DFT results

According to DFT (r2SCAN), Na2KAlF6 [Fm-3m] (on the lattice of Na2KScF6) has a calculated lowest direct band-gap energy E_dir of 5.680 eV.
According to rSCAN, 2H-AlP (at 8 GPa) has a calculated lowest direct band-gap energy E_dir of 3.164 eV. Experiment gives AlP (phase not stated) at ambient pressure a smallest direct gap of 3.62 eV (77 K).
At the HSE06@PBE level, InAlO3 [R3c] (+1% biaxial strain in the (11-20) plane) shows a calculated lowest direct band-gap energy E_dir of 3.970 eV.
According to DFT (r2SCAN), a sheet of CuTe2Cl (+2.4% biaxial strain in its plane) has a calculated lowest direct band-gap energy E_dir of 1.343 eV.
At the hybrid DFT (HSE06) level, monoclinic Hf2Sn2S7Te [Cm] shows a calculated lowest direct band-gap energy E_dir of 0.555 eV.
At the HSE06@PBE level, rutile-type CaBr2 [P42/mnm] (at 3 GPa) shows a calculated lowest direct band-gap energy E_dir of 5.906 eV.
At the DFT (PBE) level, ZnHfP2 [R3m] (at 1 GPa) shows a calculated lowest direct band-gap energy E_dir of 1.508 eV.
At the DFT (PBE) level, rutile SnO2 [P42/mnm] (+2.4% shear strain between [100] and [001]) shows a calculated lowest direct band-gap energy E_dir of 0.958 eV. Experiment gives unstrained SnO2 (rutile, P42/mnm) a band gap of 3.8 eV (powder, UV-vis-NIR diffuse reflectance).
According to DFT (r2SCAN), tetragonal HfTiZr2O8 (hafnium titanium zirconium oxide) [I-42m] (+1.5% uniaxial strain along [001]) has a calculated lowest direct band-gap energy E_dir of 4.031 eV.
At the revPBE level, α-GaN (+1.2% biaxial strain in the (0001) plane) shows a calculated lowest direct band-gap energy E_dir of 1.703 eV. In the lab, unstrained GaN (wurtzite, P63mc) shows a band gap of 3.4 eV (at Γ).
According to PBE0@PBE, rhombohedral MgGeN2 [R3m] (-1.6% biaxial strain in the (0001) plane) has a calculated lowest direct band-gap energy E_dir of 2.343 eV. When MgGeN2 (Pna21) is measured, the band gap is 4.28 eV (film, optical transmittance).
At the HSE06@PBE level, orthorhombic Tl2InCl3 (thallium indium chloride) [Cmmm] shows a calculated lowest direct band-gap energy E_dir of 2.044 eV.
According to HSE06@PBE, monoclinic Sn4S5Se3 [Cm] (+1.6% uniaxial strain along [100]) has a calculated lowest direct band-gap energy E_dir of 1.180 eV. When unstrained SnS1.25Se0.75 (alloy, P-3m1) is measured, the optical gap is 1.71 eV (300 K, piezoreflectance).
According to hybrid DFT (HSE06), tetragonal LiNaO (lithium sodium oxide) [I4/mmm] has a calculated lowest direct band-gap energy E_dir of 1.458 eV.
According to DFT-LDA, NaAuF4 [I4/mcm] has a calculated lowest direct band-gap energy E_dir of 1.940 eV.
According to B3LYP+D3(BJ), tetragonal Zr3HfO8 (zirconium hafnium oxide) [P4/mmm] (at 4.5 GPa) has a calculated lowest direct band-gap energy E_dir of 5.558 eV.
According to mBJ, orthorhombic TiSi2O6 [C222] (on the lattice of GeSi2O6) has a calculated lowest direct band-gap energy E_dir of 5.462 eV.
At the hybrid DFT (HSE06) level, MgTiSe3 [Cm] shows a calculated lowest direct band-gap energy E_dir of 0.504 eV.
According to GW (G0W0 from PBE), hexagonal WMoTe4 (tungsten molybdenum telluride) [P-6m2] has a calculated lowest direct band-gap energy E_dir of 1.316 eV.
At the HSE06@PBE level, tetragonal GaAlSb2 (gallium aluminum antimonide) [P-4m2] shows a calculated lowest direct band-gap energy E_dir of 1.114 eV.
According to DFT (PBEsol), tetragonal GeWO5 [I4mm] (at 20 GPa) has a calculated lowest direct band-gap energy E_dir of 2.343 eV.
At the vdW-DF2 level, monoclinic BaSrSb4O12 [P2/m] (+0.75% uniaxial strain along [100]) shows a calculated lowest direct band-gap energy E_dir of 2.891 eV.
According to WC, monoclinic NaSc2AuO4 (sodium scandium gold oxide) [C2/m] has a calculated lowest direct band-gap energy E_dir of 2.834 eV.
At the DFT (r2SCAN) level, marcasite FeS2 [Pnnm] (+2% biaxial strain in the (001) plane, other dimensions held) shows a calculated lowest direct band-gap energy E_dir of 1.565 eV.